Computed values

Compound, Symmetry, Functional, Remark, Volume [Å³ per atom], measured
Ga3BiO7, R3m, GFN1-xTB (tight binding), -, 13, -
V₆CoNi, Pm3̄, PBEsol, -, 12, -
ordered Al₀.₅In₀.₃Ga₀.₂As, Pm, LDA, -, 24, -
NbWTe₄, Cm, LDA, -, 25, -
ordered SnS₁.₄Se₀.₆, Cm, PET-OMAD-S+D3(BJ) (machine-learned potential), -, 22, -
ordered Mg₀.₂₅Zn₀.₇₅O, P3m1, SevenNet-l3i5 (machine-learned potential), -, 12, -
SrMn2As2, P-3m1, PBEsol, not the ground state, 20, -
BaSrPbHfO₆, F4̄3m, PBEsol, -, 15, -
AlAs (aluminium arsenide), -, PBE, -, 24, volume = 22.67 Å³/atom (diffraction)
TiSnS₂Se₂, Pm, PBE+D3(BJ), -, 22, -
As2S3, Pnma, PET-MAD-S 1.6+D3(BJ) (machine-learned potential), -, 22, As2S3 (P21/c): volume = 23.38 Å³/atom (diffraction)
rock-salt niobium(IV) carbide, Fm3̄m, PBE, -, 11, volume = 11.16 Å³/atom (diffraction)
ordered PdSbTe₀.₂₅Se₀.₇₅, R3, PBEsol, -, 22, -
Ta₂PdSe₆, C2/m, PBE+D3(BJ), -, 21, -
Zn₆Te₂S₃Se, Pmm2, PBEsol, -, 22, -
GeSc₂Se₂Te₂, Imm2, PBE, -, 27, -
AuCuSn₂, Pnnm, PBE, -, 22, -
Bi₂Se₃ (bismuth triselenide), Pnma, PBEsol, -, 27, volume = 28.11 Å³/atom (diffraction)
AlBN₂, R3m, PET-OMat-S (machine-learned potential), -, 8, -
ordered BiSbSe₀.₅Te₂.₅, P2/m, PET-OMAD-S+D3(BJ) (machine-learned potential), -, 30, -
WCrSi4, Cmmm, PBE, -, 13, -
ordered Zr₀.₅Ti₀.₅O₂, Pmn2₁, PBEsol, -, 19, -
FePd (iron palladium), R3̄m, PBE, -, 14, -
Ru₂CoNiAl₂, P2/m, LDA, doubtful, 12, -
CsSnI3, Pnma, PBE, -, 47, "volume = 43.59 Å³/atom (300 K, diffraction)"
RbAlHf₂S₆, P4/mmm, SevenNet-l3i5+D3(BJ) (machine-learned potential), -, 25, -
rock-salt aluminium nitride, -, PET-OMAD-S (machine-learned potential), -, 8, AlN (P63mc): volume = 10.43 Å³/atom (diffraction)
Zr₂TiWSi₈, C222, PET-MAD-S 1.6 (machine-learned potential), -, 15, -
ordered Sc₀.₄In₀.₂Ga₀.₄N, Cm, PET-OMAD-S+D3(BJ) (machine-learned potential), -, 11, -
ordered Mg₀.₅Zn₀.₅O, R3̄m, PBEsol, -, 10, -
InGaNAs, P3m1, PBE, -, 20, -
HfTiN, Pmn21, PW91, -, 14, -